When a (11-20) slab of Ga2AsBi (R3m, rhombohedral) (t_film = 4.2 Å) is calculated with DFT-PBEsol, the ionization potential is 4.82 eV.

As measured, TiO2 (P42/mnm) has an ionisation energy of 7.36 eV (single crystal, (001) face, photoelectron spectroscopy). When the (001) surface of TiO2(B) (C2/m) (19.0 Å film) is calculated with DFT (LDA) (remark: doubtful: the k-points may have missed a band edge, or a crossing of bands), the ionization potential is 7.08 eV.

When the (11-20) surface of Ca2NCl (R-3m) (9.0 Å film) is calculated with r²SCAN+D3(BJ)-ATM, the ionization potential is 2.92 eV.

When a sheet of CdCl2-type CoCl2 (R-3m) (1 layer) is calculated with DFT-PBE, the ionization potential is 6.15 eV.

When the (0001) surface of ilmenite-type LiTaO3 (R-3) (14.5 Å film) is calculated with DFT-PBE, the ionization potential is 6.74 eV.

When the (11-20) surface of CaCd2As2 (P-3m1) (6.7 Å film) is calculated with PBE0@PBE, the ionization potential is 5.05 eV.

When a (010) slab of ordered In0.4Ga0.6P (Cm, monoclinic) (t_film = 6.0 Å) is calculated with DFT-r2SCAN, the ionization potential is 5.54 eV.

We ran PBE+D3(BJ) on the (11-20) surface of InGaN2 (P3m1) (6.7 Å film) and found that its ionization potential is 5.49 eV.